PET-MAD-S 1.6 (machine-learned potential) run on rhombohedral Zn2Sc3AlO8 (#166), +2% biaxial strain in the (0001) plane finished: energy relative to the unstrained cell = 9.342 meV/atom, mean in-plane stress, positive in tension = 6.454 GPa
DFT-PBEsol run on LiTaO3 (P4/mbm) finished: lowest optical phonon at the zone centre (negative if imaginary) = -194.6 cm⁻¹, mean electronic relative permittivity = 5.459 [expt.: LiTaO3 (R3c): electronic permittivity = 4.527 (single crystal, along c, 300 K, polarized infrared reflectivity)]
LAK run on rhombohedral ordered Hf0.4Zr0.6O2 (#166), -3% uniaxial strain along [0001] finished: hole mass (harmonic mean over directions) = 0.726 m_e
optB88-vdW run on orthorhombic PtNiSi2 (#31), -1.5% uniaxial strain along [010] finished: computed band gap = 0.00 eV
DFT-PBE run on monoclinic PtPdCo2Si4 (#6), -3% uniaxial strain along [010] finished: longest distance from Pt to its first shell of neighbours = 2.919 Å, mean transverse strain = 1.197 %
PBE0@PBE run on cubic MgZnAl4O8 (#216) finished: computed smallest direct gap = 7.119 eV
PET-MAD-S 1.6 (machine-learned potential) run on tetragonal RuNiAl2 (#123), +2% biaxial strain in the (110) plane finished: energy relative to the unstrained cell = 11.56 meV/atom, mean in-plane stress, positive in tension = 7.057 GPa
DFT (LDA) run on orthorhombic Cd3MnTe4 (#25), +1.5% biaxial strain in the (001) plane finished: electron effective mass = 0.11 m_e
DFT (r2SCAN) run on cubic ordered CsCl0.5Br0.5 (#225) finished: volume = 38.1 Å³/atom
DFT (r2SCAN) run on trigonal In2GaSb3 (#156) finished: volume = 33.2 Å³/atom
LAK run on orthorhombic YNiGa3 (#65) finished: computed band gap = 0.00 eV
RPBE run on rock-salt zirconium mononitride (#225), +2% biaxial strain in the (001) plane finished: volume = 12.6 Å³/atom [expt.: unstrained ZrN (Fm-3m): volume = 11.99 Å³/atom (diffraction)]
PBE0@PBE run on Ta2O5 (Pmm2), +3.6% biaxial strain in the (001) plane, other dimensions held finished: computed smallest direct gap = 4.841 eV [expt.: unstrained Ta2O5 (Amm2): band gap = 4.0 eV (powder, diffuse reflectance)]
PET-OMAD-S (machine-learned potential) run on SiGe7 (P-43m), +1.6% biaxial strain in the (111) plane, other dimensions held (remark: without LO-TO splitting) finished: highest zone-center phonon = 361 cm-1
DFT (r2SCAN) run on InGa4AlSb6 (Cm), +1.5% biaxial strain in the (001) plane finished: lattice constant a = 14.79 Å, lattice constant b = 4.468 Å, lattice constant c = 12.29 Å, density = 5.213 g/cm³, mean distance to the nearest neighbour = 2.684 Å, shortest distance from Sb to its first shell of neighbours = 2.658 Å
SevenNet-l3i5+D3(BJ) (machine-learned potential) run on hexagonal Cu2InGaO4 (#187), +0.75% uniaxial strain along [0001] (remark: without LO-TO splitting) finished: highest zone-center phonon = 699 cm-1